DFT results

Y2ZnGa3 (P3m1, no. 156) by r2SCAN meta-GGA => ab-plane electron-phonon resistivity at 300 K 75.22 μΩ-cm, phonon contribution to the c-axis resistivity at 300 K 129.3 μΩ-cm, electron-phonon coupling strength λ 1.421, mean free path of electrons at 300 K 2.700 nm
TiMoAu (P4/nmm), on the lattice of TiNbAu by DFT (PBEsol) => ab-plane electron-phonon resistivity at 300 K 18.71 μΩ-cm, phonon contribution to the c-axis resistivity at 300 K 25.01 μΩ-cm, electron-phonon coupling strength λ 0.295, mean free path of electrons at 300 K 7.717 nm
ordered Mo0.125W0.875 (P4/mmm, no. 123) by DFT (PBEsol) => ab-plane electron-phonon resistivity at 300 K 5.745 μΩ-cm, phonon contribution to the c-axis resistivity at 300 K 5.761 μΩ-cm, electron-phonon coupling strength λ 0.300, mean free path of electrons at 300 K 15.92 nm
SnAs (P6_3/mmc, no. 194) by DFT (PBEsol) => ab-plane electron-phonon resistivity at 300 K 15.36 μΩ-cm, phonon contribution to the c-axis resistivity at 300 K 9.011 μΩ-cm, electron-phonon coupling strength λ 0.354, mean free path of electrons at 300 K 14.21 nm; vs experiment: SnAs (Fm-3m): resistivity = 50 μΩ cm (298 K), electron–phonon coupling constant = 0.62 (by McMillan's formula, from transport and heat capacity measurements)
PtCu2Al (P4/mmm, no. 123) by r2SCAN meta-GGA => ab-plane electron-phonon resistivity at 300 K 8.413 μΩ-cm, phonon contribution to the c-axis resistivity at 300 K 13.31 μΩ-cm, electron-phonon coupling strength λ 0.371, mean free path of electrons at 300 K 10.59 nm
Au3Cu (P6_3/mmc, no. 194) by DFT (PBEsol) => ab-plane electron-phonon resistivity at 300 K 5.165 μΩ-cm, phonon contribution to the c-axis resistivity at 300 K 2.543 μΩ-cm, electron-phonon coupling strength λ 0.162, mean free path of electrons at 300 K 33.40 nm; vs experiment: Au3Cu (Fm-3m): resistivity = 2.3 μΩ cm (298 K, disordered, phonon part only); Au3Cu (disordered fcc (A1), Fm-3m): resistivity = 2.3 μΩ cm (298 K, phonon part only, residual resistivity subtracted)
MgTiZr2C (P4/mmm) by r2SCAN meta-GGA => ab-plane electron-phonon resistivity at 300 K 37.62 μΩ-cm, phonon contribution to the c-axis resistivity at 300 K 36.05 μΩ-cm, electron-phonon coupling strength λ 0.351, mean free path of electrons at 300 K 4.406 nm
BaZn3Al4 (P4/mmm, no. 123), in the CaZn3Al4 lattice by r2SCAN meta-GGA => ab-plane electron-phonon resistivity at 300 K 7.026 μΩ-cm, phonon contribution to the c-axis resistivity at 300 K 31.54 μΩ-cm, electron-phonon coupling strength λ 0.258, mean free path of electrons at 300 K 17.55 nm
ZrHfRu2 (P4/mmm), on the lattice of ZrTaRu2 by DFT (PBEsol) => ab-plane electron-phonon resistivity at 300 K 6.372 μΩ-cm, phonon contribution to the c-axis resistivity at 300 K 7.888 μΩ-cm, electron-phonon coupling strength λ 0.194, mean free path of electrons at 300 K 29.34 nm
CaCu3Si (I4mm, no. 107), in the CaPt3Si lattice by r2SCAN meta-GGA => ab-plane electron-phonon resistivity at 300 K 27.84 μΩ-cm, phonon contribution to the c-axis resistivity at 300 K 24.16 μΩ-cm, electron-phonon coupling strength λ 0.693, mean free path of electrons at 300 K 4.635 nm
Zr3NiAuCuAl3 (P-6, no. 174) by DFT (PBEsol) (remark: doubtful) => ab-plane electron-phonon resistivity at 300 K 184.7 μΩ-cm, phonon contribution to the c-axis resistivity at 300 K 48.54 μΩ-cm, electron-phonon coupling strength λ 0.343, mean free path of electrons at 300 K 3.601 nm
Pt2Cd (P-3m1, no. 164), in the Pt2Ag lattice by r2SCAN meta-GGA => ab-plane electron-phonon resistivity at 300 K 4.255 μΩ-cm, phonon contribution to the c-axis resistivity at 300 K 10.36 μΩ-cm, electron-phonon coupling strength λ 0.221, mean free path of electrons at 300 K 17.42 nm
HfZr4Ag (P4/mmm, no. 123) by r2SCAN meta-GGA => ab-plane electron-phonon resistivity at 300 K 55.85 μΩ-cm, phonon contribution to the c-axis resistivity at 300 K 121.4 μΩ-cm, electron-phonon coupling strength λ 0.923, mean free path of electrons at 300 K 2.265 nm
CaPdRhGe2 (I-4m2, no. 119) by r2SCAN meta-GGA => ab-plane electron-phonon resistivity at 300 K 26.67 μΩ-cm, phonon contribution to the c-axis resistivity at 300 K 22.24 μΩ-cm, electron-phonon coupling strength λ 0.376, mean free path of electrons at 300 K 6.343 nm
Ti2Ge (I4/mmm, no. 139) by r2SCAN meta-GGA => ab-plane electron-phonon resistivity at 300 K 44.95 μΩ-cm, phonon contribution to the c-axis resistivity at 300 K 55.85 μΩ-cm, electron-phonon coupling strength λ 0.829, mean free path of electrons at 300 K 2.664 nm
ScNiSi (P-62m, no. 189), in the ScNiAl lattice by r2SCAN meta-GGA => ab-plane electron-phonon resistivity at 300 K 46.27 μΩ-cm, phonon contribution to the c-axis resistivity at 300 K 19.07 μΩ-cm, electron-phonon coupling strength λ 0.238, mean free path of electrons at 300 K 8.143 nm
LaYH4 (P4/mmm, no. 123), superlattice with 1/1 periodicity by r2SCAN meta-GGA => ab-plane electron-phonon resistivity at 300 K 24.79 μΩ-cm, phonon contribution to the c-axis resistivity at 300 K 24.42 μΩ-cm, electron-phonon coupling strength λ 0.358, mean free path of electrons at 300 K 8.705 nm
WGeSi (P4/mmm, no. 123) by r2SCAN meta-GGA => ab-plane electron-phonon resistivity at 300 K 20.24 μΩ-cm, phonon contribution to the c-axis resistivity at 300 K 12.48 μΩ-cm, electron-phonon coupling strength λ 0.112, mean free path of electrons at 300 K 30.63 nm
Mo3Pt2Cu3 (P-4m2, no. 115) by r2SCAN meta-GGA => ab-plane electron-phonon resistivity at 300 K 26.65 μΩ-cm, phonon contribution to the c-axis resistivity at 300 K 73.81 μΩ-cm, electron-phonon coupling strength λ 0.462, mean free path of electrons at 300 K 4.865 nm
Ta3NbW2C3 (P3m1) by r2SCAN meta-GGA => ab-plane electron-phonon resistivity at 300 K 21.52 μΩ-cm, phonon contribution to the c-axis resistivity at 300 K 23.30 μΩ-cm, electron-phonon coupling strength λ 0.379, mean free path of electrons at 300 K 7.292 nm
BaAgIn2 (R3m) by r2SCAN meta-GGA => ab-plane electron-phonon resistivity at 300 K 23.35 μΩ-cm, phonon contribution to the c-axis resistivity at 300 K 65.95 μΩ-cm, electron-phonon coupling strength λ 0.483, mean free path of electrons at 300 K 8.120 nm
SrPd2P4 (I4/mmm, no. 139) by r2SCAN meta-GGA (remark: doubtful) => ab-plane electron-phonon resistivity at 300 K 53.77 μΩ-cm, phonon contribution to the c-axis resistivity at 300 K 196.8 μΩ-cm, electron-phonon coupling strength λ 0.300, mean free path of electrons at 300 K 13.15 nm
Ti2Al (P63/mmc) by DFT (PBEsol) => ab-plane electron-phonon resistivity at 300 K 63.39 μΩ-cm, phonon contribution to the c-axis resistivity at 300 K 41.76 μΩ-cm, electron-phonon coupling strength λ 0.498, mean free path of electrons at 300 K 2.407 nm
ZrPtPd2 (P4/mmm) by r2SCAN meta-GGA => ab-plane electron-phonon resistivity at 300 K 13.52 μΩ-cm, phonon contribution to the c-axis resistivity at 300 K 14.37 μΩ-cm, electron-phonon coupling strength λ 0.093, mean free path of electrons at 300 K 54.84 nm